Calculations on the (100) surface of FeNi6 [C2/m] (8.2 Å film) with GGA-PBE yield a work function Φ of 4.71 eV.
With GGA-PBE, we obtain for a (100) slab of SrAgCoAs2 [No. 129] (film thickness 6.5 Å) a specific surface energy of 0.82 J m-2.
Calculations on the V_Sb^0 defect (site 2 of 2) in AgAlSb4O12 [No. 10] (36-atom simulation cell, with respect to the elemental phases) with PET-MAD-S 1.6 (machine-learned potential) yield a formation energy E_f of 8.50 eV.
Calculations on a neutral Se-on-S antisite in Cd2SSe [R-3m] (28-atom cell, from the pure elements) with GGA-PBEsol yield a formation energy E_f of 0.18 eV.
With GGA-PBE, we obtain for a (100) slab of Li2LuCl5 [No. 87] (film thickness 4.0 Å) a VBM depth below vacuum of 6.70 eV.
Calculations on a (100) film of YScN2 (~8 Å thick ({110} of the parent cubic lattice), outermost Y replaced by In) with GGA-PBEsol yield an average DOS within approximately ±0.2 eV of the Fermi level of 0.208 states/eV per atom.
With GGA-PBEsol, we obtain for the (11-20) surface of SnGe3 [P3m1] (8.3 Å film, hydrogen-capped) a conduction band minimum below the vacuum level of 3.52 eV.
Calculations on the (100) surface of La2SnS5 [Pbam] (7.9 Å film) with GGA-PBE yield a computed electronic band gap of 0.95 eV.
With GGA-PBE, we obtain for the (010) surface of Nb2Se3 [P21/m] (6.9 Å film) a mean nearest-neighbor separation of 2.497 angstrom, a film thickness measured between the outermost atomic centers of 6.224 angstrom and a min. internuclear distance of 2.416 angstrom.
Calculations on the La_Zr defect in monoclinic zirconium oxide [No. 14] (1 in every 8 substituted) with LDA yield an a of 5.195 angstrom, a lattice parameter b of 5.240 angstrom, a lattice constant c of 5.300 angstrom, a ⟨dNN⟩ (dopant site, 7-fold coordination) of 2.355 angstrom and a relative change in mean atomic volume of 4.511 %.
Calculations on a neutral S interstitial in Zn6S4SeTe [P3m1] (36-atom cell) with HSE06@PBE yield a computed widest DOS gap near the Fermi level EF of 1.618 eV and a computed HOMO-LUMO energy gap ΔEHL of 1.618 eV.
With PET-OMAD-S (machine-learned potential), we obtain for HgAl2Se4 [No. 5] a volume of 25.3 Å³ per atom. When HgAl2Se4 (I-4) is measured, the volume is 24.99 Å³/atom (diffraction).
With GGA-PBEsol, we obtain for the (11-20) surface of CdHgSSe [R3m] (8.5 Å film) a computed smallest direct gap of 1.005 eV.
Calculations on the W_Mo defect (next to 5 Ge and 4 Si) in MoGeSi [No. 31] (12.5% W substitution) with rSCAN yield an average DOS within approximately ±0.4 eV of the Fermi level of 0.107 states/eV per atom.
With GGA-PBEsol, we obtain for Si6ON7 [Pm] (close pair) a pair association energy (negative favors association) of -2.082 eV.
With GGA-PBE, we obtain for a (010) slab of RbRu2Ge2 [No. 70] (film thickness 8.0 Å) an average DOS within approximately ±0.2 eV of the Fermi level of 0.691 states/eV per atom.